Calculated properties

When MgTe (space group F-43m) (+1% biaxial strain in the (110) plane, other dimensions held) is calculated with BLYP, the calculated direct band gap is 2.186 eV. When unstrained MgTe (F-43m) is measured, the band gap is 3.5 eV (quoted in the Experimental column of Table 1).